Ag₃CuNi₂Sn₂ (space group P-4m2, tetragonal), +1.6% biaxial strain in the (001) plane by SevenNet-0 (machine-learned potential) -> average volume per atom 16.3 Å³ per atom
FeNi₃ (space group P2/m, monoclinic) by DFT-PBEsol -> average volume per atom 10.6 Å³ per atom; vs measured: FeNi3 (Pm-3m): volume 11.14 Å³/atom (diffraction)
AgIn2 (space group Fm-3m) by DFT-PBEsol -> average volume per atom 23.6 Å³ per atom; vs measured: AgIn2 (I4/mcm): volume 22.17 Å³/atom (diffraction)
sederholmite (NiSe), -2% biaxial strain in the (11-20) plane by DFT (LDA) -> average volume per atom 14.1 Å³ per atom; vs measured: unstrained NiSe (P63/mmc): volume 15.55 Å³/atom (diffraction)